Calculated properties

Crystal & Symmetry & Case & lab value & Theory & Remark & Result \\
\hline
Ba2SeS & P4/mmm & +3.6% biaxial strain in the (001) plane, other dimensions held & - & GW (G0W0 from LDA) & - & computed smallest direct gap 3.234 eV \\
Cu1 Hg1 O2 & P3m1 & - & - & RPBE & - & DOS near E$_{F}$ (about ±0.2 eV) 0.930 states/eV per atom; mean Fermi speed 1.648 10⁵ m/s \\
rock-salt RbCl & Fm$\bar{3}$m & under 6 GPa & RbCl (Fm-3m) at ambient pressure: a = 6.59 Å (293 K); RbCl (rock salt, Fm-3m) at ambient pressure: density = 2.797 g/cm³ (300 K, X-ray density) & r2SCAN meta-GGA & - & cell length a 6.167 Å; volumetric mass density 3.425 g/cm3; average nearest-neighbor distance 3.083 Å; shortest Cl–neighbor distance in the first coordination shell 3.083 Å; maximum first-shell bond length around chlorine 3.083 Å; relative volume variation -18.84 % \\
Ga2 N5 Sc3 & C2/m & - & - & DFT-LDA & doubtful: it includes the strain energy of another functional's geometry & formation energy -1.70 eV per atom \\
Al3 As2 P1 & Cmc2$_{1}$ & - & - & PET-OMat-S (machine-learned potential) & - & Debye temperature from elastic constants 424.5 K \\
Ge2 In1 Sb1 Se5 & P3m1 & - & - & rVV10 & - & formation energy -0.32 eV per atom \\
Sr2TiMoO6 & I4/m & +2% biaxial strain in the (110) plane & - & HSE06 hybrid DFT & - & largest on-site spin moment 0.905 μB \\
Hf1 Si4 Ti1 Zr2 & Pm & uniaxial strain ε = +2% along [001] & - & DFT (PBE) & - & DOS near E$_{F}$ (about ±0.4 eV) 0.359 states/eV per atom; E$_{strain}$ 5.394 meV atom⁻¹; uniaxial stress σ (positive in tension) 5.004 GPa \\